1. Sr2RuNbO6 (space group I4/m), -1.5% equibiaxial strain in (001): GGA-PBEsol out-of-plane strain ε⊥ for the (001) orientation 1.108 %
2. Cs2NaBiF6 (space group Fm-3m): CHGNet 0.3.0 (machine-learned potential) isotropic aggregate VP 2.777 km/s, speed of sound (shear waves, polycrystal) 1.469 km/s, Debye characteristic temperature from elastic data 179.5 K
3. CdPbPCl (space group P3m1): LDA mean atomic volume 23.2 Å³ per atom
4. ZrNb2MoN4 (space group P2/m): PET-OMat-S (machine-learned potential) enthalpy of formation -0.91 eV/atom
5. boron nitride (BN) (space group F-43m), uniaxial strain ε = +1.5% along [111]: PBE+D4 mean atomic volume 5.9 Å³ per atom; vs observed: unstrained BN (F-43m): volume = 5.91 Å³/atom (diffraction)
6. BSbO4 (space group I4_1/amd): SevenNet-l3i5 (machine-learned potential) elastic modulus C44 121.0 GPa, Poisson's ratio νH in the Hill approximation 0.238, isotropic aggregate VP 7.574 km/s, speed of sound (shear waves, polycrystal) 4.440 km/s, Debye characteristic temperature from elastic data 697.5 K
7. Ga4PN3 (space group P-43m), pressure: 15 GPa: GGA-PBE a 4.658 Å, density ρ 5.781 g cm⁻³, average nearest-neighbor distance ⟨dNN⟩ 1.995 Å, shortest P–neighbor distance in the first coordination shell 2.180 Å, distance from phosphorus to the furthest atom in its first coordination sphere 2.180 Å, ΔV/V0 -8.776 %
8. Na2Mn5O10 (space group P-1): PBE+U total magnetic moment per atom 1.00 Bohr magnetons per atom
9. HfSiC2 (space group P63mc): GGA-PBEsol directionally averaged hole effective mass (harmonic mean) 1.235 m_e
10. Y3In2GaN6 (space group P4mm): PET-OMAD-S (machine-learned potential) lowest q = 0 optical phonon frequency ν_opt (minus sign if imaginary) -222.9 cm-1
11. In2GaAlO6 (space group P-6m2), +1% equibiaxial strain in (0001): MACE-MPA-0 (machine-learned potential) (remark: without LO-TO splitting) ω_max(Γ) 692 cm-1
12. NbV2MoO6 (space group R3): RPBE (remark: doubtful: it includes the strain energy of another functional's geometry) enthalpy of formation -1.91 eV/atom